{"formula": "intermetallic PdAg2", "sg": "Immm", "case": "(001) face, 17.3 Å film", "xc": "PBEsol", "calculated Eg [eV]": 0.00}
{"formula": "Ge2Si", "sg": "Imma", "case": "(100) surface, 7.9 Å film, hydrogen-capped", "xc": "HSE06@PBE", "calculated Eg [eV]": 1.87}
{"formula": "tetragonal O2Zr", "case": "(100) face, 3.6 Å film", "measured": "bulk O2Zr (tetragonal, P42/nmc): band gap 5.8 eV", "xc": "HSE06@PBE", "calculated Eg [eV]": 5.39}
{"formula": "O2Si", "case": "thin film exposing the (001) face, about 9 Å thick, with Se for the outermost O", "xc": "HSE06@PBE", "calculated Eg [eV]": 3.47}
{"formula": "tungsten ruthenium nitride WRuN", "sg": "P4/nmm", "xc": "r2SCAN+rVV10", "calculated Eg [eV]": 0.00}
{"formula": "gallium aluminum nitride Ga3Al2N5", "sg": "Cm", "measured": "Al0.4Ga0.6N (alloy, wurtzite, P63mc): band gap 4.22 eV (film, 295 K, optical transmission)", "xc": "r2SCAN+rVV10", "calculated Eg [eV]": 3.04}
{"formula": "defect stannite Ga2S4Zn", "xc": "HSE06@PBE", "calculated Eg [eV]": 3.07}
{"formula": "wurtzite SeZn", "sg": "P6_3mc", "measured": "band gap 2.8 eV (wurtzite)", "xc": "LDA", "calculated Eg [eV]": 1.16}
{"formula": "platinum germanide PtGe2", "sg": "Pnnm", "case": "(100) face, 14.4 Å film", "measured": "bulk PtGe2 (Pnnm): band gap 0 eV (metallic, no gap)", "xc": "rSCAN", "calculated Eg [eV]": 0.00}
{"formula": "C2Ge3Si5", "sg": "I-4m2", "case": "(100) face, 7.1 Å film", "xc": "PBE", "calculated Eg [eV]": 0.00}
{"formula": "titanium vanadium silicide TiVSi4", "sg": "Amm2", "case": "(010) face, 7.0 Å film", "xc": "AM05", "calculated Eg [eV]": 0.00}
{"formula": "antifluorite Mg2Si", "case": "(110) face, 11.2 Å film", "measured": "bulk Mg2Si (antifluorite, Fm-3m): band gap 0.77 eV (0 K, indirect)", "xc": "PBE", "calculated Eg [eV]": 0.28}